Co3 Mo3 Ta2 (Amm2, #38), at p = 5 GPa by EAM (force field) => V/N 14.2 A^3/atom
Au1 In1 Sb2 (P3m1, #156) by SevenNet-l3i5 (machine-learned potential) (remark: doubtful: it relaxed to a cell whose proportions differ from the given one's by over 8%) => lowest zone-center optical phonon frequency (negative if imaginary) 20.85 cm^-1
Ni1 Si4 Ti1 Zr2 (Pm, #6) by PBE => lowest zone-center optical phonon frequency (negative if imaginary) 92.81 cm^-1
Li4BN2Cl (P4/mmm) by PET-MAD-S 1.6 (machine-learned potential) => V/N 17.3 A^3/atom
CuMnO2 (P-1), at 2.5 GPa by LDA+U => total magnetic moment per atom 0.00 Bohr magnetons per atom
Ge1 Ni3 Pt1 Si3 (Pm, #6), under biaxial strain of +2% in the (001) plane, other dimensions fixed by MACE-MPA-0 (machine-learned potential) => elastic strain energy 11.21 meV/atom, direction-averaged in-plane stress σip (positive for tension) 6.370 GPa
Ga2 N4 Nb1 Ta1 (P3m1, #156), P3m1 chemical order, 10% hetero-pairs by LDA (remark: doubtful: it includes the strain energy of another functional's geometry) => heat of formation -1.02 eV atom⁻¹
magnesium bromide (P63/mmc, #194) by HSE06@PBE => calculated E_gap 3.47 eV [measured: MgBr2 (P-3m1): band gap = 8.2 eV]
B1 K1 Li2 N2 (I4/mmm, #139) by PET-OMat-S (machine-learned potential) => C44 22.10 GPa
Cu2Al3 (P-3m1), -1.6% biaxial strain in the (0001) plane by PBE => cell parameter a 4.076 Å, unit-cell parameter c 5.081 Å, density ρ 4.726 g/cm3, average distance from each atom to its closest neighbor 2.479 Å, minimum distance from Cu to its nearest neighbors 2.476 Å, maximum first-shell Cu–neighbour separation r_max 2.870 Å [measured: unstrained Cu2Al3 (P-3m1): a = 4.106, c = 5.094 Å (powder)]
Br3 Hg1 Rb1 (Pm-3m, #221) by LDA => electronic density of states near the Fermi level (within about 0.2 eV) 0.145 states/eV per atom, polycrystalline shear modulus in the Voigt-Reuss-Hill approximation 11.12 GPa, modulus of elasticity (Hill average) 30.05 GPa, C11 59.79 GPa, C12 20.49 GPa, C44 7.45 GPa
rock-salt hafnium nitride by LDA => bulk elastic modulus 310 GPa [measured: bulk modulus = 306 GPa (rock salt, from single-crystal elastic constants)]
Mg2MnZnO4 (P4mm) by AM05 (remark: not the ground state) => calculated E_gap 0.00 eV
Bi1 Ga1 Ge2 S5 (P3m1, #156) by HSE06 => calculated minimum direct band gap 0.938 eV
CsCl-type MgPd by r2SCAN (remark: without LO-TO splitting) => maximum zone-center phonon frequency (no LO-TO splitting) 243 cm^-1
Al7 Cu3 Ir2 Ru2 (P4mm, #99) by PET-OMAD-S (machine-learned potential) => bulk elastic modulus 168 GPa
Al1 Ga1 In2 S6 (Cm, #8) by PBEsol => heat of formation -0.67 eV atom⁻¹
Sc2 Si2 Sr1 (P4mm, #99) by PBE => heat of formation -0.32 eV atom⁻¹
zinc-blende GaAs (F-43m), +1.5% shear strain between [110] and [001] by PBE+D3 (remark: doubtful: the gap is so narrow that the bands may be inverted) => hole effective mass mh* harmonically averaged over directions 0.049 m_0 [measured: unstrained GaAs (F-43m): hole mass = 0.5 m_e (298 K)]
wurtzite CdTe (P63mc) by bond-order (force field) => V/N 34.1 A^3/atom [measured: CdTe (F-43m): volume = 34.01 Å³/atom (diffraction)]
ordered Al0.5In1.5O3 (R3, #146), biaxially strained by -1% in the (10-10) plane by PBE => conduction-band effective mass 0.20 m_0
B2 Co1 Ni1 (Pmn21, #31), -1.5% uniaxial deformation along [100], cell otherwise fixed by PET-OMat-S (machine-learned potential) => elastic strain energy 2.403 meV/atom, uniaxial tensile stress (negative in compression) -6.575 GPa
B2 TiRu (Pm-3m) by revPBE => V/N 14.9 A^3/atom [measured: volume = 14.42 Å³/atom (diffraction)]
Al2 O6 Sc1 Y1 (R32, #155), at p = 3 GPa by GLLB-SC => calculated minimum direct band gap 7.068 eV
As1 O3 Pb1 (Fm-3m, #225) by PBE => V/N 13.1 A^3/atom
Ag1 Co2 Cu3 Sn2 (R3m, #160) by PBEsol => electronic density of states near the Fermi level (within about 0.2 eV) 0.588 states/eV per atom, spin polarization around the Fermi energy -28.46 %, max. atomic spin moment ms 0.802 Bohr magnetons
C1 Ge1 Pb2 (P-4m2, #115) by r2SCAN => V/N 25.0 A^3/atom
Ag9In5 (P3m1) by PET-OMAD-S (machine-learned potential) (remark: without LO-TO splitting) => maximum zone-center phonon frequency (no LO-TO splitting) 174 cm^-1
NaReO4 (I41/amd) by r²SCAN+rVV10 => hole effective mass mh* harmonically averaged over directions 2.425 m_0
Hf1 O8 Si2 Ti1 (Pmmm, #47) by r2SCAN => V/N 9.7 A^3/atom
Al5 In1 Sb6 (P31m, #157), biaxially strained by -1% in the (0001) plane by HSE06@PBE => calculated minimum direct band gap 1.653 eV
Al1 In1 N4 Sc2 (I4/mmm, #139) by PBEsol (remark: without LO-TO splitting) => maximum zone-center phonon frequency (no LO-TO splitting) 557 cm^-1